First-principles data

GaScIn2N4 in Cm, +1% biaxial strain in the (100) plane | PBEsol | cell volume per atom 11.6 Å³/atom
NaLiZnSiSe<sub>4</sub> in No. 7 | r2SCAN | formation energy from the elements -0.95 eV atom⁻¹
Hf2InN in R3m | mBEEF | mean density of states in a window of roughly ±0.2 eV centred on E<sub>F</sub> 0.348 states/eV per atom | average band velocity magnitude at E<sub>F</sub> 5.116 10⁵ m/s
wurtzite-derived Mg<sub>2</sub>PN<sub>3</sub>, +1% biaxial strain parallel to (100) | HSE06 | calculated bandgap 4.98 eV; vs expt.: unstrained Mg2PN3 (Cmc21): band gap 5.0 eV (powder, diffuse reflectance)
Mg3V2O8 in Cmce | DSH | calculated minimum direct band gap 6.821 eV; vs expt.: optical gap 3.85 eV (fundamental absorption boundary, optical absorption)
Cd4MgS5 in R3m | PBEsol | electron effective mass m* 0.14 mₑ
H<sub>4</sub>NF in No. 215, under +3% shear between [110] and [001] | TPSS | calculated bandgap 6.90 eV
InBPSb in Pmm2 | HSE06 | mean density of states in a window of roughly ±0.2 eV centred on E<sub>F</sub> 0.185 states/eV per atom
In<sub>3</sub>Sb<sub>2</sub> in No. 164 | r2SCAN (remark: doubtful) | phonon-limited basal-plane resistivity at 300 K 51.81 μΩ-cm | phonon-limited resistivity along the c axis at 300 K 84.17 μΩ-cm | electron-phonon coupling constant λ 0.850 | conduction-electron mean free path at 300 K 4.064 nm
Ti<sub>2</sub>MoSi in No. 40 | HSE06 | cell volume per atom 14.9 Å³/atom
Co<sub>2</sub>Pt<sub>2</sub>NiAl in No. 99 | PBEsol | cell volume per atom 12.4 Å³/atom
NbCo<sub>2</sub>Cu in No. 225, +1.5% biaxial strain parallel to (001) | SCAN | cell volume per atom 12.2 Å³/atom
MgLu<sub>2</sub>Zn in No. 225 | HSE06 | cell volume per atom 23.7 Å³/atom
ScPb<sub>2</sub>TaO<sub>6</sub> in No. 38 | TASK (remark: doubtful) | electron effective mass m* 2.39 mₑ
Ag<sub>2</sub>MgGeSe<sub>2</sub>Te<sub>2</sub> in No. 5 | r2SCAN | cell volume per atom 28.8 Å³/atom
Ti<sub>3</sub>GaB in No. 63 | PET-OMAD-S (machine-learned potential) | compression modulus 126 GPa